Within PBE, intermetallic TaIrCo₂ [P4/mmm, No. 123] is found to have an electronic DOS in a window of about ±0.4 eV centered on the Fermi energy of 0.888 states/eV per atom.
Within PBEsol, a (110)-oriented L10 CuNi surface (8.7 Å thick layer) is found to have a specific surface energy of 2.31 J m-2.
Li6VBr4Cl4 [I4/mmm] was studied in PBE (remark: doubtful: it includes the strain energy of another functional's geometry), where its alloy formation enthalpy from the Fm-3m parent compounds Li₆VCl₈ and Li₆VBr₈ equals 12.48 meV atom⁻¹.
Within rev-vdW-DF2, SnBiSbTe4 [R3m] is found to have an enthalpy of formation of -0.21 eV/atom.
The (100) surface of hafnium oxide (HfO₂) [P4₂/nmc, No. 137] (8.9 Å thick layer) was studied in PBEsol, where its theoretical energy gap equals 3.27 eV. When bulk HfO2 (P21/c) is measured, the band gap is 5.9 eV.
Within PBEsol, a (100)-oriented ordered In₀.₂Ga₀.₈As surface [I-4, No. 82] (18.2 Å thick layer) is found to have a ⟨dNN⟩ of 2.498 Å, a z_max − z_min of the slab's atomic positions of 17.26 Å and a minimum distance between any two atoms of 2.435 Å.
Within r2SCAN, Y substituting for Zr in HfTiZr2O8 [C222] (1 in 6) is found to have an energy of substitution of 2.76 eV.
Within vdW-DF, the (11-20) surface of In3Ga2PAs4 [R3m] (8.4 Å film) is found to have an IP of 5.05 eV.
Within HSE06, a sheet of graphite (C) [P63/mmc] (3 layers) is found to have a vacuum work function of 4.35 eV. Measurements on C (graphene, P63/mmc) find a work function of 4.39 eV (monolayer, threshold X-PEEM).
a (11-20)-oriented Be1 S3 Se1 Zn3 surface [P3m1, No. 156] (9.4 Å thick layer) was studied in PBEsol, where its electron affinity χ equals 3.32 eV.
Within PET-MAD-S 1.6 (machine-learned potential), ordered GeTe₀.₇₅S₀.₂₅ [Pm-3m, No. 221] is found to have an enthalpy of formation of 0.00 eV/atom.
Within LDA, ordered NiGe₀.₂₅Si₀.₇₅ [Pm, No. 6] is found to have an electronic DOS in a window of about ±0.4 eV centered on the Fermi energy of 0.270 states/eV per atom.